Computed values

| formula | space group | case | observed | functional | remark | result |
|---|---|---|---|---|---|---|
| CdZnGeS4 | I-4, tetragonal | - | - | mBEEF | - | E_form -0.63 eV/atom |
| SrLaCo2N2 (strontium lanthanum cobalt nitride) | P-4m2, tetragonal | lattice parameters set to SrLaRh2N2 values | - | HSE | without LO-TO splitting | highest phonon wavenumber at q = 0 (without LO–TO splitting) 538 cm^-1 |
| Al2GaBAs4 | Pmm2, orthorhombic | - | - | PBEsol+D4 | - | bulk modulus K 84 GPa |
| L10 VPt | - | biaxially strained by +2% in the (001) plane | unstrained VPt (P4/mmm): volume 14.08 Å³/atom (diffraction) | WC | - | atomic volume 14.2 Å³/atom |